Formula & Symmetry & measured & Method & Remark & Formation energy [eV per atom] \\
\hline
TiNiGa & P-62m & - & SevenNet-0 (machine-learned potential) & - & -0.59 \\
Cd3Zn2SeTe4 & Imm2 & - & WC & doubtful: it includes the strain energy of another functional's geometry & -0.34 \\
Cu4AlGa3Te8 & C2 & - & DFT-PBEsol & - & -0.25 \\
BaAg2Sb2 & P4/nmm & - & MS0 & doubtful: it includes the strain energy of another functional's geometry & -0.60 \\
chalcopyrite ZnGeP2 & - & formation enthalpy = -96.7 kJ/mol & rSCAN & doubtful: it includes the strain energy of another functional's geometry & -0.29 \\
CuGeAsSe & R3m & - & BEEF-vdW & doubtful: it includes the strain energy of another functional's geometry & -0.13 \\
Al5P4Sb & I-4 & - & rev-vdW-DF2 & doubtful: it includes the strain energy of another functional's geometry & -0.54 \\
TiZr2TaSe8 & C2/m & - & MS-B86bl & doubtful: it includes the strain energy of another functional's geometry & -1.09 \\
NiPt & P2/m & NiPt (P4/mmm): formation enthalpy = -19 kJ/mol (298 K, calorimetry) & DFT (r2SCAN) & - & -0.10 \\
In6AlP7 & R3m & - & DFT (LDA) & doubtful: it includes the strain energy of another functional's geometry & -0.25 \\
K2Na2ThO4 & C2/m & - & MACE-MPA-0 (machine-learned potential) & - & -2.26 \\
Sr2HfSe4 & P21/m & - & MACE-MPA-0+D3(BJ) (machine-learned potential) & - & -1.70 \\
MgSn2Sb2 & Cmc21 & - & DFT (LDA) & doubtful: it includes the strain energy of another functional's geometry & -0.06 \\
Sn2PbTeO4Br2 & Amm2 & - & DFT (r2SCAN) & - & -1.20 \\
LiSrBi & P4/nmm & - & DFT (r2SCAN) & - & -1.00 \\
Hf6VAs2 & P-62m & - & DFT-PBEsol & - & -0.54 \\